Calculated properties

At the GGA-PBE level, IrSn2 [Fm-3m] shows an E_f of -0.27 eV per atom.
According to PBE0, Ba2 Cl1 Cs1 S4 Sn1 [P2₁/c, monoclinic] has a theoretical direct gap Eg^dir of 4.49 eV.
Measurements on ScAg (Pm-3m) find a volume of 19.86 Å³/atom (diffraction). According to HSEsol, B2 ScAg has a V/N of 19.6 Å3/atom.
Experimentally, CaTaO2N (perovskite, Pnma) has a band gap of 2.4 eV. According to PBE+D3, calcium tantalum oxynitride [Pmc2₁, orthorhombic] has a theoretical VBM–CBM gap of 1.67 eV.
In the lab, BaGa4Se7 (Pc) shows a = 7.625, b = 6.511, c = 14.702 Å (X-ray diffraction, on the paper's own axes). At the r2SCAN+D3 level, BGSe [Pc, monoclinic] shows a unit-cell parameter a of 7.647 angstrom, a unit-cell parameter b of 6.525 angstrom, a lattice parameter c of 14.720 angstrom and an angle β between lattice vectors a and c of 121.07 deg.
Experiment gives KF (Fm-3m) a formation enthalpy of -567 kJ/mol (298.15 K, National Bureau of Standards evaluated thermochemical data). According to vdW-DF3-opt2, rocksalt potassium fluoride has an E_f of -2.88 eV per atom.
In the lab, ThO2 (Fm-3m) shows a bulk modulus of 193 GPa (298 K). At the SCAN level, fluorite thorium(IV) oxide shows a bulk modulus B of 203 GPa.
At the r²SCAN level, Cd1 Ge2 O1 S6 Sr2 [P4̄2₁m, tetragonal] shows a binding energy per atom relative to free atoms of 4.16 eV per atom.
When Ag5SbS4 (Cmc21) is measured, a = 7.833, b = 12.458, c = 8.527 Å (single crystal, 293 K, single-crystal X-ray diffraction, on the paper's own axes). At the HSE06+D3 level, stephanite (Ag₅SbS₄) shows a unit-cell parameter a of 7.720 angstrom, a unit-cell parameter b of 12.258 angstrom and a lattice parameter c of 8.370 angstrom.
At the PBEsol, harmonic, on the crystal relaxed again in that level, 3R-copper indium oxide shows a highest zone-center phonon frequency with LO-TO splitting of 698 cm-1.
Measurements on CsIO3 (R3m) find a volume of 20.37 Å³/atom (296 K, diffraction). At the PBE0 level, CsIO3 [R3m] shows a V/N of 21.2 Å3/atom.
According to revTPSS, beta-palladium monohydride has an E_f of 0.00 eV per atom.
Experiment gives Al5 Co2 (P63/mmc) a Debye temperature of 601 K (single crystal, calorimetric, relaxation calorimetry). According to r²SCAN, Al5 Co2 [P6₃/mmc, hexagonal] has a speed of sound for longitudinal waves of 7.72 km/s, a shear-wave speed of 4.62 km/s and a Debye temperature (ΘD) of 638 K.
According to r2SCAN0, copper(II) aluminate [Fd3̄m, cubic] has a spin moment per Cu atom of 0.82 μ_B.
In experiments on Ni3V2O8 (Cmce), the volume is 10.74 Å³/atom (diffraction). According to PBE0, kagome-staircase nickel orthovanadate has a V/N of 10.7 Å3/atom.
Measurements on CsAu (Pm-3m) find a = 4.263 Å (X-ray diffraction). According to revPBE, CsCl-type caesium auride [Pm3̄m, cubic] has a unit-cell parameter a of 4.557 angstrom.